Crystal, Space group, Case, Method, Remark, Result, observed
Lu5Se4S, I4/mmm, -3% biaxial strain in the (001) plane, r²SCAN, -, strain perpendicular to the (001) plane 2.673 %, -
Cd3STe2, Imm2, -1% biaxial strain in the (001) plane, Stillinger-Weber (force field), -, volume per atom 30.3 Å³ per atom, -
TiNb4, I4/m, at 3 GPa, r²SCAN, -, DOS near EF (about ±0.2 eV) 1.465 states/eV per atom, -
RuAuF6, R-3, -, LDA, -, volume per atom 12.3 Å³ per atom, -
LaF3, P6_3/mmc, +2% uniaxial strain along [0001], GGA-PBEsol, -, optical absorption threshold at 10 per micron 6.530 eV; optical reflectivity at a wavelength of 589 nm 7.491 %; refractive index n (λ = 589 nm) 1.754; extinction coefficient k at 589 nm 0.000; refractive index n (λ = 193 nm) 2.261; extinction coefficient k at 193 nm 0.042, "unstrained LaF3 (P-3c1): refractive index = 1.639 (single crystal, at 325 nm, 300 K)"
GaAl4N2As3, I-4m2, at 12 GPa, r²SCAN, -, volume per atom 15.3 Å³ per atom, -
Sb4TeSe3Cl4, P3m1, -0.8% biaxial strain in the (0001) plane, BEEF-vdW, -, strain energy per atom 0.616 meV per atom; mean in-plane normal stress in the tension-positive convention -0.361 GPa, -
In3GaP4, R-3m, at 6 GPa, HSE, -, computed Eg 0.00 eV, "In0.75Ga0.25P (P63mc): band gap = 1.6 eV (nanostructure, 10 K, photoluminescence assigned to band-to-band emission)"
SnMoS2Se2, Pm, at 4 GPa, LDA, -, DOS near EF (about ±0.2 eV) 0.399 states/eV per atom, -
LaYSn2Sb2O12, P31m, +0.75% biaxial strain in the (0001) plane, GGA-PBEsol, -, volume per atom 13.9 Å³ per atom, -
Ti2Pt3S3Se7, P3m1, -, MS-PBEl, -, DOS near EF (about ±0.4 eV) 0.213 states/eV per atom, -
In4NAsP2, P3m1, -, r²SCAN, -, mass density 5.344 g/cm^3; average nearest-neighbor distance ⟨dNN⟩ 2.423 Å; cell parameter a 4.053 Å; c-axis lattice parameter 13.32 Å; average P-site bond length (4 nearest neighbors) 2.524 Å, -
RuCo5Cu2, Immm, +1.5% shear strain between [001] and [100], PBEsol+DMFT, -, max. long-lived d moment (PM state) 0.982 Bohr magnetons; largest unscreened (instantaneous) d-shell local moment 1.676 Bohr magnetons; quasiparticle mass renormalization 2.513, -
NiAgIr6, P4/mmm, -, HSE, -, total magnetic moment per atom 0.66 μ_B/atom, -
MgHg2Zn2Se5, R3m, -, PET-OMat-S (machine-learned potential), without LO-TO splitting, maximum zone-center phonon frequency (no LO-TO splitting) 289 cm⁻¹, -
NiRhAl4, P3m1, -, GGA-PBEsol, doubtful, DOS near EF (about ±0.2 eV) 0.436 states/eV per atom, -
BaSr2RuSb2O6, P3m1, -, HSE, -, DOS near EF (about ±0.4 eV) 0.215 states/eV per atom, -
PdGe, P6_3/mmc, -, GGA-PBEsol, -, incompressibility 142 GPa, -
orthorhombic WP, -, -, TPSS, -, DOS near EF (about ±0.2 eV) 0.397 states/eV per atom, -
Fe2PtAu3Ir2, Pmmm, -0.8% biaxial strain in the (010) plane, GGA-PBEsol, -, first-shell Au bond distance (max.) 2.787 Å; strain perpendicular to the (010) plane 1.036 %, -
ramsdellite-type TiO2, -, "+3% uniaxial strain along [010], other dimensions held", GGA-PBEsol, -, electron effective mass 2.44 mₑ, "unstrained TiO2 (anatase, I41/amd): electron mass = 1 m_e (smallest effective mass, slightly oxygen-deficient)"
Al3P2As, C2/m, Immm order, HSE03, -, computed Eg 0.00 eV, -
Mg2HfZrRh2Ga2, P-4m2, P-4m2 order with 33% unlike pairs, r²SCAN, -, DOS near EF (about ±0.4 eV) 0.389 states/eV per atom, -
Pb2Y2ZnW2O12, R-3, +0.5% biaxial strain in the (0001) plane, r²SCAN, -, volume per atom 12.7 Å³ per atom, -